DFT results

GW (G₀W₀@r2SCAN) run on Li3PS4 (space group Pmn21), N substituting for S (site 2 of 3), 1 in 16 finished: calculated max. energy gap near EF = 2.506 eV, calculated highest occupied to lowest unoccupied eigenvalue gap = 2.159 eV
DFT-PBEsol run on S2 Te5 Zn7 (space group R3m, #160) finished: calculated max. energy gap near EF = 0.349 eV, calculated highest occupied to lowest unoccupied eigenvalue gap = 0.349 eV
DFT-HSE06 run on Ag1 Al1 Te2 (space group I-42d, #122), Zn substituting for Ag, on 1 of 8 sublattice sites finished: calculated max. energy gap near EF = 1.756 eV, calculated highest occupied to lowest unoccupied eigenvalue gap = 0.000 eV; vs lab value: undoped Ag1 Al1 Te2 (chalcopyrite, I-42d): band gap = 2.35 eV
DD-r2SCANH run on Ag3PS4 (space group Pmn21) finished: calculated max. energy gap near EF = 2.553 eV, calculated highest occupied to lowest unoccupied eigenvalue gap = 2.553 eV; vs lab value: optical gap = 2.43 eV (at room temperature, by diffuse reflectance)
DFT (LDA) run on S3 Zr1 (space group P2_1/m, #11) finished: calculated max. energy gap near EF = 0.945 eV, calculated highest occupied to lowest unoccupied eigenvalue gap = 0.945 eV; vs lab value: optical gap = 2.08 eV (ZrSe3 type, single crystal, indirect exciton gap, E perpendicular to b, optical absorption)
r2SCANh run on K1 O3 Ta1 (space group C2/c, #15), neutral Ta-site vacancy (4-fold site), supercell size: 40 atoms finished: calculated max. energy gap near EF = 2.726 eV, calculated highest occupied to lowest unoccupied eigenvalue gap = 0.104 eV, total spin magnetic moment of the cell = 1 μ_B, maximum atom-resolved spin moment = 0.660 μ_B; vs lab value: K1 O3 Ta1 (Pm-3m): band gap = 3.6 eV (n-type)
SCAN run on Cs2 Pt1 S1 Se1 (space group Imm2, #44), Rb substituting for Cs, 25% Rb doping finished: calculated max. energy gap near EF = 1.423 eV, calculated highest occupied to lowest unoccupied eigenvalue gap = 1.423 eV
DFT-HSE06 run on Cd1 Se1 Te1 Zn1 (space group P1, #1) finished: calculated max. energy gap near EF = 1.446 eV, calculated highest occupied to lowest unoccupied eigenvalue gap = 1.446 eV
evGW0@r2SCAN run on S1 Se3 Sr4 (space group P2/c, #13) finished: calculated max. energy gap near EF = 3.713 eV, calculated highest occupied to lowest unoccupied eigenvalue gap = 3.713 eV
DFT-HSE06 run on Cs2 Hg1 I4 (space group P2_1, #4), neutral I-site vacancy (site 3 of 4), supercell size: 28 atoms finished: calculated max. energy gap near EF = 2.278 eV, calculated highest occupied to lowest unoccupied eigenvalue gap = 0.000 eV
DFT (LDA) run on Ca1 F2 (space group P-62m, #189), neutral H interstitial, supercell size: 27 atoms (remark: doubtful) finished: calculated max. energy gap near EF = 2.879 eV; vs lab value: undoped Ca1 F2 (Fm-3m): band gap = 12.5 eV
GW (G₀W₀@r2SCAN) run on trirutile Li2TiF6, O substituting for F (site 1 of 2), 4.17% O doping finished: calculated max. energy gap near EF = 4.962 eV, calculated highest occupied to lowest unoccupied eigenvalue gap = 4.962 eV
vdW-DF-cx run on La2 Na1 O6 Ta1 (space group R3, #146), neutral Na-on-La antisite defect (site 1 of 2), supercell size: 30 atoms (remark: doubtful: the cell, or its vacuum, may be too small for this result) finished: calculated max. energy gap near EF = 3.358 eV, calculated highest occupied to lowest unoccupied eigenvalue gap = 0.348 eV
LC-ωPBE+SOC run on As1 Ga1 In1 Sb1 (space group P1, #1) finished: calculated max. energy gap near EF = 3.946 eV, calculated highest occupied to lowest unoccupied eigenvalue gap = 3.946 eV
DSH run on frankdicksonite (BaF2), neutral He interstitial, supercell size: 24 atoms finished: calculated max. energy gap near EF = 12.35 eV, calculated highest occupied to lowest unoccupied eigenvalue gap = 12.35 eV; vs lab value: undoped BaF2 (cubic fluorite, Fm-3m): band gap = 11.0 eV
DFT-HSE06 run on Ge2N2O (space group Cm), Ag substituting for Ge, 1 in 12 finished: calculated max. energy gap near EF = 2.121 eV, calculated highest occupied to lowest unoccupied eigenvalue gap = 1.514 eV, total spin magnetic moment of the cell = 1 μ_B, maximum atom-resolved spin moment = 0.448 μ_B
PBE0 run on Ga2 In1 O6 Sc1 (space group Cm, #8), neutral Ga-site vacancy (4-fold site), supercell size: 30 atoms finished: calculated max. energy gap near EF = 3.328 eV, calculated highest occupied to lowest unoccupied eigenvalue gap = 3.328 eV, total spin magnetic moment of the cell = 3 μ_B, maximum atom-resolved spin moment = 0.846 μ_B
HISS run on Cl2 O2 W1, S substituting for Cl in a sheet, 25% S doping (remark: doubtful) finished: calculated max. energy gap near EF = 1.805 eV
DFT-HSE06 run on Ga1 S1 (space group R-3m, #166), Cr substituting for S, 7.14% Cr doping (remark: doubtful) finished: calculated max. energy gap near EF = 0.612 eV; vs lab value: Ga1 S1 (3-layer polytype, R-3m): band gap = 2.55 eV (film, room-temperature photoluminescence)
HISS run on Cu3Nb2O8 (space group P-1) (remark: not the ground state; doubtful) finished: calculated max. energy gap near EF = 3.840 eV; vs lab value: Cu3Nb2O8 (P-1): band gap = 2.5 eV (film, 145 nm, 295 K, UV-vis absorption edge)
HSE12 run on WMo3Se4Te4 (space group Pmm2), Ta substituting for Mo (site 3 of 3), 1 in 6 finished: calculated max. energy gap near EF = 0.531 eV, total spin magnetic moment of the cell = 1 μ_B, maximum atom-resolved spin moment = 0.413 μ_B
DFT-HSE06 run on sinoite (Si2N2O), Co substituting for Si, on 1 of 16 sublattice sites finished: calculated max. energy gap near EF = 3.075 eV, calculated highest occupied to lowest unoccupied eigenvalue gap = 1.931 eV, total spin magnetic moment of the cell = 5 μ_B, maximum atom-resolved spin moment = 3.096 μ_B
DFT-HSE06 run on zircon-type ScAsO4, neutral H interstitial, supercell size: 36 atoms finished: calculated max. energy gap near EF = 2.345 eV, calculated highest occupied to lowest unoccupied eigenvalue gap = 2.098 eV, total spin magnetic moment of the cell = 1 μ_B, maximum atom-resolved spin moment = 0.254 μ_B
HSEsol run on 2H-YCuO2 (space group P6_3/mmc, #194), Si substituting for Cu, 12.5% Si doping (remark: doubtful) finished: calculated max. energy gap near EF = 0.770 eV; vs lab value: undoped YCuO2 (phase not stated): optical gap = 3.5 eV